DFT results

NaMn₄O₈ (R3̄m) / PET-OMat-S (machine-learned potential) / lowest optical phonon at the zone centre (negative if imaginary): -354.2 cm⁻¹
hexagonal Na₃Sb (P6₃/mmc), lattice fixed to that of Na₃Bi / GGA-PBE / calculated band gap: 0.26 eV; vs observed: Na3Sb (hexagonal, Na3As type, P63/mmc): band gap 1.1 eV (n-type)
BaGaGeH (P3m1) / r²SCAN (remark: without LO-TO splitting) / top optical phonon: 1188 cm-1
MoSeTe, freestanding sheet, uniaxial ε = +3% along the shortest lattice translation / GGA-PBEsol / calculated smallest direct gap: 1.284 eV
TiC (P3m1) / GFN1-xTB (tight binding) / volume: 11.1 Å³/atom; vs observed: TiC (Fm-3m): volume 10.13 Å³/atom (diffraction)
Na2ZnCr2O6 (Fdd2) / r²SCAN / largest spin moment on one atom: 1.920 μB
Sn3Ge3N8 (R-3m) / MS2 / hole mass (harmonic mean over directions): 0.678 m_e
ZrSiC2 (R3m) / PET-OMAD-S (machine-learned potential) (remark: doubtful: the cell is unstable against strain in DFT) / shear modulus (Hill average): 54.59 GPa / Young's modulus (Hill average): 147.1 GPa / elastic constant C11: 271.8 GPa / elastic constant C12: 86.58 GPa / elastic constant C13: 102.1 GPa / elastic constant C33: 322.1 GPa
pyrite-type CdSe₂ / GGA-PBEsol / bulk modulus: 59 GPa
ScSbGe₂Te₂ (P4mm), +1% biaxial strain parallel to (001), zero out-of-plane strain / GGA-PBEsol / energy relative to the unstrained cell: 2.164 meV/atom / mean in-plane stress, positive in tension: 1.511 GPa
WMoO6 (P4cc) / GGA-PBEsol (remark: without LO-TO splitting) / top optical phonon: 1034 cm-1
ScGe₂SbTe₅ (P3m1), biaxially strained by -2% in the (0001) plane / rev-vdW-DF2 / volume: 28.4 Å³/atom